We ran DD-RSH-CAM on As1 In1 S4 (I-4) and found that its computed E_g is 3.70 eV.
When Mg3SeO2 (Cmc21) is calculated with r²SCAN, the computed E_g is 3.21 eV.
When L1₂-ordered Pt3Ag (+2.4% (001) biaxial strain) is calculated with vdW-DF3-opt2, the computed E_g is 0.00 eV.
When As1 Ca1 Cl1 Sr1 (R3m) is calculated with GLLB-SC, the computed E_g is 3.09 eV.
When C3 Si5 (R3m) (+2% [0001] uniaxial strain, lateral dimensions fixed) is calculated with LDA, the computed E_g is 0.00 eV.
We ran HSE06 on ordered TaAs0.5P0.5 (Pmc21) (at the lattice parameters of Mo2AsP) and found that its computed E_g is 0.00 eV.
When PbF4 (I4/mmm) (+0.5% biaxial strain in the (001) plane) is calculated with HSE06@PBE, the computed E_g is 3.69 eV.
We ran HSE06 on Al1 As1 Ga1 Sb1 (Pmm2) (-2.4% (001) biaxial strain, out-of-plane dimension fixed) and found that its computed E_g is 0.89 eV.
We ran r2SCAN+SOC on Al1 As4 B2 In1 (Pmm2) (at the lattice parameters of InAlB2P4) and found that its computed E_g is 0.29 eV.
We ran r2SCAN+D3(BJ) on La1 O8 Ta2 Y1 (P2) (-2.4% (001) biaxial strain) and found that its computed E_g is 4.53 eV.
When Cu1 S2 Sc1 (I-42d) (sheared by +1.12% between the [001] and [110] axes) is calculated with PBEsol, the computed E_g is 1.08 eV. Measurements on unstrained Cu1 S2 Sc1 (P3m1) find a band gap of 1.8 eV (optical absorption).
We ran PBEsol on zinc-blende BeTe (sheared by +1.12% between the [110] and [001] axes) and found that its computed E_g is 1.78 eV. In experiments on unstrained BeTe (F-43m), the band gap is 2.8 eV (indirect).
When Al1 Ni1 P1 (P4/nmm) is calculated with SCAN, the computed E_g is 0.00 eV.
We ran SOGGA11 on CaSnTe2 (P4/mmm) and found that its computed E_g is 0.00 eV.
When Cu2 Pd1 (C2/m) is calculated with HSE06, the computed E_g is 0.00 eV.
When Ti3MoCuNi (I4/mmm) (+2% biaxial strain in the (110) plane, other dimensions held) is calculated with HSE06, the computed E_g is 0.00 eV.
When Li2InAlS2Se2 (C2) is calculated with HSE06, the computed E_g is 3.56 eV.
When BaSr2Hf3O9 (P4/mmm) is calculated with mBJ, the computed E_g is 5.13 eV.
When VTa4TiC6 (P-3m1) is calculated with MS-PBEl, the computed E_g is 0.00 eV.
When GaAl2As3 (Cmc21) is calculated with LDA (VWN), the computed E_g is 1.17 eV.
We ran HSE06 on Ag2 In1 Mg1 (Fm-3m) and found that its computed E_g is 0.00 eV.
We ran HSE12 on Ca3 Ir6 Lu2 Y1 (Cmmm) and found that its computed E_g is 0.00 eV.
When Cl6 Cs2 Pb1 (P-3m1) is calculated with r2SCAN+rVV10, the computed E_g is 1.66 eV.
When Mg2GaBiO6 (R3) (-4.5% biaxial strain in the (10-10) plane) is calculated with PBEsol0, the computed E_g is 3.90 eV.
When Sr2AgGa (Fm-3m) is calculated with HSEsol, the computed E_g is 0.00 eV.
When BeZn3Te4 (I-42m) is calculated with MN15, the computed E_g is 3.66 eV.
We ran PBEsol on InAlB2P4 (Pmm2) (at 2.5 GPa) and found that its computed E_g is 0.21 eV.
When N2 W1 Zn1 (P63/mmc) is calculated with HSE06, the computed E_g is 0.90 eV.
We ran HSE06 on TiSnS2Te2 (C2) (on the lattice of WSnS2Te2) and found that its computed E_g is 1.05 eV.
We ran HSE06 on Be1 Cd1 P4 Si2 (I-4) and found that its computed E_g is 2.06 eV.
We ran PBEsol on Ag5Al3 (Cmmm) and found that its computed E_g is 0.00 eV.
When Mg5Au (P4/mmm) is calculated with LDA, the computed E_g is 0.00 eV.